Sr2MnGe2O7 melilite: theory against experiment

Band gap: expt.: 3.5 eV (powder, diffuse reflectance) | calculated: r2SCAN+U 2.49 eV; HSE06 3.45 eV; r2SCAN 1.82 eV
Lattice constant a: expt.: 8.284 Å (2.5 K, powder neutron diffraction); 8.24 Å (melilite type, ceramic) | calculated: PBE+U 8.391 Å; HSE06 8.296 Å; r2SCAN 8.281 Å
Lattice constant c: expt.: 5.34 Å (melilite type, ceramic); 5.319 Å (295 K, powder XRD); 5.31 Å (2.5 K, powder neutron diffraction) | calculated: HSE06 5.337 Å; PBE+U 5.399 Å; r2SCAN 5.317 Å